Computed values

| Crystal | Symmetry | Case | Functional | Remark | Result | lab value |
|---|---|---|---|---|---|---|
| CuNiLi2O4 | P2/m, #10 | - | PBE | - | electronic density of states near the Fermi level (within about 0.2 eV) 0.149 states/eV per atom | - |
| NbO2 | Fm-3m, #225 | at 6 GPa | PBEsol | - | electronic density of states near the Fermi level (within about 0.2 eV) 1.107 states/eV per atom; mean carrier speed at the Fermi energy 2.012 10⁵ m/s | - |
| ZrTiSi2 | P21/m | +3% biaxial strain in the (100) plane | r2SCAN+rVV10 | - | electronic density of states near the Fermi level (within about 0.2 eV) 0.266 states/eV per atom | - |
| HfSTe | - | ultrathin sheet, -1% biaxial strain in its plane | LDA | - | electronic density of states near the Fermi level (within about 0.2 eV) 0.299 states/eV per atom; energy relative to the unstrained structure 1.687 meV atom⁻¹; average in-plane stress σ2D (+ tensile, − compressive) -0.611 N/m | - |
| TaNb3CN3 | Pmm2 | - | PBE | - | electronic density of states near the Fermi level (within about 0.2 eV) 0.371 states/eV per atom | - |
| ZrTiPd2Si4 | Pm | +2% biaxial strain in the (100) plane | vdW-DF-C09 | - | electronic density of states near the Fermi level (within about 0.2 eV) 0.310 states/eV per atom | - |
| KSnAs | P63/mmc | on the lattice of KZnAs | revPBE | doubtful | electronic density of states near the Fermi level (within about 0.2 eV) 0.546 states/eV per atom | - |
| Ni2Na2CS | P4mm, #99 | +2% biaxial strain in the (001) plane | PBEsol | - | electronic density of states near the Fermi level (within about 0.2 eV) 0.431 states/eV per atom; energy relative to the unstrained structure 4.692 meV atom⁻¹; average in-plane stress (σxx + σyy)/2 (tensile > 0) 2.261 GPa | - |
| Ti3Cr2N5 | C2/m | +0.8% biaxial strain in the (010) plane | PBEsol | - | electronic density of states near the Fermi level (within about 0.2 eV) 0.404 states/eV per atom; spin polarization near the Fermi level -9.25 %; largest local magnetic moment (spin contribution) 1.869 μ_B; energy relative to the unstrained structure 2.141 meV atom⁻¹; average in-plane stress (σxx + σyy)/2 (tensile > 0) 4.974 GPa | - |
| In3NAs2 | P3m1 | - | PBEsol | - | electronic density of states near the Fermi level (within about 0.2 eV) 0.133 states/eV per atom | - |
| SnMn3 | I4/mmm, #139 | +3.6% biaxial strain in the (001) plane | PBEsol | - | electronic density of states near the Fermi level (within about 0.2 eV) 0.667 states/eV per atom; mean carrier speed at the Fermi energy 2.540 10⁵ m/s; spin polarization near the Fermi level -58.27 %; largest local magnetic moment (spin contribution) 3.199 μ_B; energy relative to the unstrained structure 21.55 meV atom⁻¹; average in-plane stress (σxx + σyy)/2 (tensile > 0) 6.599 GPa | unstrained SnMn3 (hexagonal, AB-stacked breathing kagome, P63/mmc): ordered moment 3 μB (for Mn, neutron diffraction) |
| BiAs3Se2Te4 | Imm2, #44 | - | r2SCAN | - | electronic density of states near the Fermi level (within about 0.2 eV) 0.482 states/eV per atom | - |